We ran r²SCAN+U on Na13Ni7O20 [P2/m] (remark: the magnetic order is undecided) and found that its largest local moment is 1.02 μ_B, its volume magnetization μ0M is 0.03 T and its lowest energy among non-FM spin configurations, referenced to FM is 0.0 meV per magnetic atom.
When Na5Hg3 [P6_3/mcm] is calculated with GGA-PBE, the cell volume per atom is 29 Å^3/atom.
We ran r2SCAN meta-GGA on YNiMn2O6 [Pc] and found that its ρ is 5.75 g cm⁻³, its cohesive energy (E_coh) is 5.53 eV atom⁻¹ and its DOS at the Fermi level is 0.17 per eV per atom.
When CaCuAs [P6_3/mmc] is calculated with r²SCAN+rVV10, the ΔEf is -0.9 eV atom⁻¹.
We ran r2SCAN meta-GGA on LuIrZnGe [F-43m] and found that its cell volume per atom is 17 Å^3/atom.
When MgZn2As2 [P-3m1] is calculated with r2SCAN meta-GGA, the ρ is 5.33 g cm⁻³, the E_compound − E_competing phases is -21 meV per atom and the cohesive energy (E_coh) is 2.51 eV atom⁻¹.
When UVB4 [Pbam] is calculated with r2SCAN meta-GGA, the calculated band gap Eg is 0.0 eV.
We ran r2SCAN meta-GGA on manganese (Mn) [Cmcm] and found that its cell volume per atom is 15 Å^3/atom. Experiment gives Mn (I-43m) a volume of 12.20 Å³/atom (diffraction).
We ran GGA-PBE on LiPdRhF6 [R3] and found that its cell volume per atom is 13 Å^3/atom.
We ran r²SCAN+rVV10 on Cs3Sb7 [R3c] and found that its ρ is 4.56 g cm⁻³, its E_compound − E_competing phases is 31 meV per atom and its cohesive energy (E_coh) is 2.56 eV atom⁻¹.
When CoTcCl6 [C2/c] is calculated with r²SCAN+U, the cell volume per atom is 25 Å^3/atom.
When NaInSe2 [R-3m] is calculated with GGA-PBE, the total magnetic moment per atom is 0.0 μB/atom.
When Y2BiO2 [I4/mmm] is calculated with r2SCAN meta-GGA, the total magnetic moment per atom is 0.0 μB/atom.
We ran DFT-LDA on TlPb2CmTe4 [I4/mmm] (compare: mixture) and found that its volume V calculated within the local density approximation (LDA) is 32.22 Å^3/atom, its LDA formation energy is -0.581 eV atom⁻¹ and its maximum local magnetic moment (LDA) is 6.64 μ_B.
We ran HSEsol on Cu2SnBr6 [C2/m] and found that its ΔEf is -0.6 eV atom⁻¹.
When SbBO3 [Pc] is calculated with r²SCAN+D4, the ρ is 4.33 g cm⁻³ and the E_compound − E_competing phases is 72 meV per atom.
We ran r2SCAN meta-GGA on Na5InO4 [Cc] and found that its cell volume per atom is 15 Å^3/atom.
When Pt2TeI2 [I-4m2] is calculated with r²SCAN+D4, the ΔEf is -0.2 eV atom⁻¹.
When NaSrBiF6 [P3] is calculated with HSE06 hybrid DFT, the calculated direct band gap is 7.02 eV and the ρ is 5.69 g cm⁻³.
We ran PET-MAD, harmonic (on a structure that the potential relaxed and DFT didn't) on Mg3Be4Ti2N6 [I4/mmm] and found that its MLIP-predicted lowest ω_opt(Γ) (< 0 if imaginary) is -156 1/cm, its ω_max(Γ) (MLIP, no LO-TO splitting) is 973 1/cm, its minimum phonon frequency over cell-doubling q-points with a machine-learned interatomic potential (negative values denote imaginary frequencies) is -158 1/cm, its frequency of the most unstable phonon mode with a machine-learned interatomic potential (negative, or 0 if all modes are stable) is -158 1/cm and its maximum phonon frequency (machine-learning potential) is 1046 1/cm.
We ran r2SCAN meta-GGA on VW3C4 [R3m] and found that its largest local moment is 0.62 μ_B, its volume magnetization μ0M is 0.11 T, its magnitude of the spin polarisation P at the Fermi energy is 63 % and its lowest energy among non-FM spin configurations, referenced to FM is 4 meV per magnetic atom.
When SrNiAl4Si2 [P4/mmm] is calculated with r2SCAN meta-GGA, the ρ is 3.65 g cm⁻³, the E_compound − E_competing phases is 4 meV per atom, the cohesive energy (E_coh) is 4.19 eV atom⁻¹ and the DOS at the Fermi level is 0.21 per eV per atom.
When Ag2HgSI2 [Cmc2_1] is calculated with r²SCAN+rVV10, the ρ is 6.34 g cm⁻³, the E_compound − E_competing phases is 6 meV per atom and the cohesive energy (E_coh) is 2.44 eV atom⁻¹. In experiments on Ag2HgSI2 (orthorhombic), the density is 6.35 g/cm³ (X-ray density).
We ran DD-r²SCANH with spin-orbit coupling on Ba3Lu2O6 [R-3c] and found that its calculated band gap Eg is 5.8 eV.
We ran r2SCAN meta-GGA on Y3Mg3NiSi2 [P-62m] and found that its calculated band gap Eg is 0.0 eV.
We ran r²SCAN+rVV10 on CsAs4O6Cl [R3m] and found that its ρ is 3.85 g cm⁻³, its E_compound − E_competing phases is 29 meV per atom and its cohesive energy (E_coh) is 4.08 eV atom⁻¹.
When strontium iodide (SrI2) [Pnma] is calculated with r2SCAN meta-GGA, the calculated band gap Eg is 4.1 eV.
We ran r2SCAN meta-GGA on NiAs-type titanium monotelluride and found that its ρ is 6.82 g cm⁻³, its E_compound − E_competing phases is 132 meV per atom, its cohesive energy (E_coh) is 4.16 eV atom⁻¹ and its DOS at the Fermi level is 0.75 per eV per atom.
We ran r²SCAN+rVV10 on Dy2SeS2 [Immm] (remark: 4f moments left out) and found that its total magnetic moment per atom is 0.0 μB/atom.
When SrSiB2O6 [C2/c] is calculated with GGA-PBE, the cell volume per atom is 9 Å^3/atom.
When BaCuP [P6_3/mmc] is calculated with HSE06 hybrid DFT, the cell volume per atom is 24 Å^3/atom.
We ran GGA-PBE on Y2Ta7Os3B8 [Pmmm] (spin-restricted) and found that its cell volume per atom is 13 Å^3/atom.